Computed values

compound & space group & functional & volume [Å³ per atom] & experiment \\
\hline
rock-salt SnSe & Fm-3m & r2SCAN & 27.1 & volume 27.27 Å³/atom (diffraction) \\